Benchmark for Nb3B3C (Cmcm)

Volume
- calculated, r2SCAN+rVV10: 10.44 Å³/atom
- calculated, GGA-PBE: 10.53 Å³/atom
- calculated, r²SCAN: 10.48 Å³/atom
- experiment: 10.47 Å³/atom (diffraction)